Computed values

When Zr replacing Ca in CaMgY₂ (No. 99) (1/8 substitution) is calculated with r²SCAN+SOC (remark: doubtful: it includes the strain energy of another functional's geometry), the substitution energy is 0.8 eV.
We ran r2SCAN on S replacing B in Mg₂B (No. 12) (1/18 substitution) and found that its lattice constant a is 5.448 Å, its lattice constant b is 3.145 Å, its lattice constant c is 11.35 Å, its mean distance from the doped site to its 3 nearest neighbours is 1.968 Å and its change in volume per atom is 1.441 %.
When the (010) surface of La6PtZn5 (Cmmm) (7.8 Å film) is calculated with PBEsol, the surface energy is 0.9 J/m2.
We ran r²SCAN+D4 on InAl₃P₄ (010) (No. 8) (d_slab = 5.9 Å) and found that its computed band gap is 1.6 eV.
We ran LDA on silver aluminate (100) (No. 33) (d_slab = 13.4 Å) and found that its ionization energy is 5.7 eV.
We ran r2SCAN on LaNiCuGa (No. 160) and found that its lattice constant a is 4.219 Å, its lattice constant c is 14.73 Å, its density is 7.260 g/cm³, its mean distance to the nearest neighbour is 2.550 Å and its shortest distance between two atoms is 2.441 Å.
We ran MACE-MPA-0 (machine-learned potential) on Cs₂IrCl₄Br₂ (No. 139) and found that its formation energy is -1.3 eV/atom.
We ran HSE06 on Ca replacing Y in YZn₆Ga₂ (No. 123) (1/4 substitution) (remark: doubtful) and found that its substitution energy is 0.6 eV.
When a free-standing 2D crystal of Ti₂ZrMoSe₈ is calculated with r2SCAN, the lattice constant a is 6.228 Å, the lattice constant b is 7.200 Å and the height between the outermost atoms is 3.151 Å.
We ran optB88-vdW on Ta replacing Te (3-fold site) in digallium pentatelluride (No. 87) (1/20 substitution) (remark: doubtful: it includes the strain energy of another functional's geometry) and found that its substitution energy is 3.2 eV.
When NiPt (P2/m) is calculated with PBEsol, the net magnetic moment is 0.5 μB/atom. Measurements on Ni0.5Pt0.5 (alloy, Fm-3m) find a saturation moment per atom of 0.22 μB (average moment per atom).
When Cu₂P (111) (No. 225) (d_slab = 6.2 Å) is calculated with TM, the work function is 5.1 eV.
We ran HSE06 on HgBi₂ (No. 164) (remark: doubtful: it includes the strain energy of another functional's geometry) and found that its formation energy is 0.0 eV/atom.
When neutral H in an interstitial position in MgY₂Sn₉ (No. 123) (supercell size: 24 atoms) is calculated with r2SCAN, the largest shift of a host atom is 0.369 Å.
When BaSrCa₂Sb₂O (100) (No. 107) (d_slab = 4.8 Å) is calculated with HSE06, the ionization energy is 2.6 eV.
When Pt₆Cu₅Sb (No. 71) is calculated with r2SCAN, the density of states within about 0.4 eV of the Fermi level is 0.413 states/eV per atom.
We ran r2SCAN on Zr replacing Ti (next to 1 C and 5 N) in Ti₃HfCN₃ (No. 38) (x_Zr = 16.7%) and found that its density of states within about 0.4 eV of the Fermi level is 0.341 states/eV per atom.
We ran r²SCAN+D3(BJ)+SOC on Zr replacing La (site 1 of 2) in Ca₃La₃Sn₄ (No. 38) (1/9 substitution) (remark: doubtful: it includes the strain energy of another functional's geometry) and found that its substitution energy is 1.6 eV.
We ran r2SCAN on InGa₅Al₄P₆Sb₄ (No. 8) and found that its mean distance from In to its 4 nearest neighbours is 2.558 Å and its mean distance from Ga to its 4 nearest neighbours is 2.494 Å.
We ran r2SCAN on the (101) surface of Mn2Co4Ga2C (I4/mmm) (8.4 Å film) and found that its density of states within about 0.2 eV of the Fermi level is 0.318 states/eV per atom, its spin polarisation near the Fermi level is 26.42 % and its largest spin moment on one atom is 3.472 μB.
When the (110) surface of EuHg (Pm-3m) (5.4 Å film) is calculated with PBEsol, the mean distance to the nearest neighbour is 3.160 Å, the distance between the film's outermost nuclei is 2.765 Å and the shortest distance between two atoms is 3.160 Å.
When RhNi₂Te₆ (No. 162) is calculated with optPBE-vdW (remark: doubtful: it includes the strain energy of another functional's geometry), the formation energy is -0.3 eV/atom.
We ran HSE06 on SrAuAs (110) (No. 109) (d_slab = 6.2 Å) and found that its computed smallest direct gap is 0.965 eV.
When Mn₂PtAl₃ (No. 123) is calculated with PBEsol, the volume is 13 Å³/atom.